Formula & Space group & Case & Theory & Remark & Result & measured \\
\hline
AuBaGe2In & I-4m2, no. 119 & - & HSE06 hybrid DFT & - & theoretical bandgap 0.0 eV & - \\
ordered MgS0.5Te0.5 & R3m, no. 160 & - & HSE06 hybrid DFT & - & heat of formation -1.2 eV per atom & - \\
BiSbSTeSe & Cm & - & SevenNet-0+D3(BJ) (machine-learned potential) & - & bulk modulus B0 37 GPa & - \\
CdRu2Y3 & P4/mmm, no. 123 & lattice fixed to that of Y3Ru2In & GGA-PBEsol & - & phonon-induced electrical resistivity parallel to the basal plane at 300 K 14.79 μΩ·cm; c-axis electron-phonon resistivity at 300 K 17.51 μΩ·cm; dimensionless electron–phonon coupling λel-ph 0.331; average distance an electron travels between collisions at 300 K 9.243 nm & - \\
AsBa5P7 & Cm, no. 8 & lattice fixed to that of Ca5AsP7 & ωB97X & - & theoretical minimum direct band gap 5.217 eV & - \\
ordered HfS0.5SeTe0.5 & P3m1, no. 156 & -0.75% strain applied along the [11-20] axis & BEEF-vdW & - & average DOS within approximately ±0.2 eV of the Fermi level 0.224 states/eV per atom; E(ε) − E(0) 0.438 meV per atom; uniaxial tensile stress (negative in compression) -0.617 GPa & - \\
InN4Sc2Y & P4/mmm, no. 123 & ε_biax = +1% in the (001) plane & PBEsol on HSE06 bands + SOC & doubtful & isotropically averaged electron mobility μe at 300 K 1095 cm2/V·s; mean mobility of electrons parallel to the strained plane at T = 300 K 1100 cm2/V·s; out-of-plane electron mobility at 300 K under in-plane strain 1083 cm2/V·s; p-type carrier mobility at 300 K (orientational average) 124.6 cm2/V·s; mean mobility of holes parallel to the strained plane at 300 K 114.0 cm2/V·s; 300 K hole mobility in the direction normal to the strained plane 145.9 cm2/V·s & - \\
SSeTe4Zr3 & P3m1, no. 156 & ε_biax = +1% in the (0001) plane & GGA-PBEsol & - & average DOS within approximately ±0.2 eV of the Fermi level 0.185 states/eV per atom & - \\
beta-W & - & ε_biax = +1.5% in the (001) plane & PET-OMat-S (machine-learned potential) & - & volume 17 A^3/atom & unstrained W (Pm-3n): volume = 16.42 Å³/atom (diffraction) \\
Ba2TiMnO6 & Fm-3m & on the lattice of Ba2ZrMnO6 & PBEsol+U & - & largest atomic spin magnetic moment 3.186 Bohr magnetons & - \\
Ag2AuNi & R3m, no. 160 & - & HSE06 hybrid DFT & - & average DOS within approximately ±0.2 eV of the Fermi level 0.286 states/eV per atom; degree of spin polarisation around EF -17.14 %; largest atomic spin magnetic moment 1.188 Bohr magnetons & - \\
ordered Ge0.25Si0.75 & I-42d, no. 122 & +1.5% strain applied along the [100] axis & HSE06 hybrid DFT & - & theoretical bandgap 1.0 eV & - \\
CuIrNbRu & Pmmm, no. 47 & - & HSEsol & without LO-TO splitting & highest optical phonon frequency at Γ 237 cm-1 & - \\
TiSn & P6/mmm & - & r2SCAN meta-GGA & - & total magnetic moment per atom 0.4 μB/atom & - \\
Cu4P2Sr & R-3m, no. 166 & - & HSE06 hybrid DFT & - & volume 16 A^3/atom & - \\
C2INO & P-1, no. 2 & - & r2SCAN+D3(BJ) & without LO-TO splitting & highest optical phonon frequency at Γ 2277 cm-1 & - \\
GaInO4Zn & R3m, no. 160 & ε_biax = -1% in the (11-20) plane & HSE06 hybrid DFT & - & theoretical minimum direct band gap 2.996 eV & unstrained GaInO4Zn (R-3m): band gap = 3.27 eV (powder, optical gap) \\
BF4H3O & P-1, no. 2 & - & r2SCAN+D3(BJ) & - & theoretical minimum direct band gap 8.861 eV & - \\
1T-HfSe2 & P-3m1 & -0.8% uniaxial strain along [11-20] & PET-OMAD-S+D3(BJ) (machine-learned potential) & - & volume 22 A^3/atom & - \\
ordered BeHgS0.5Te1.5 & Pmm2, no. 25 & ε_biax = -1% in the (001) plane & GGA-PBEsol & - & theoretical minimum direct band gap 0.190 eV & - \\
ordered MoS1.25Se0.75 & Pm, no. 6 & - & BEEF-vdW & doubtful: it relaxed to a cell whose proportions differ from the given one's by over 8% & heat of formation -0.7 eV per atom & - \\
MgCd2Sn & P4/mmm & - & r2SCAN meta-GGA & - & volume 23 A^3/atom & - \\
B20 MnSi & P2_13, no. 198 & - & r2SCAN meta-GGA & - & average DOS within approximately ±0.2 eV of the Fermi level 0.280 states/eV per atom; degree of spin polarisation around EF -51.62 %; largest atomic spin magnetic moment 2.252 Bohr magnetons & ordered moment = 0.4 μB (cubic B20, for Mn, 0 K) \\
fluorite CeO2 & - & (001) biaxial strain, ε∥ = +2%, ε⊥ = 0 & r2SCAN meta-GGA & - & E(ε) − E(0) 13.56 meV per atom; average of the two in-plane principal stresses (tension taken as positive) 8.590 GPa & - \\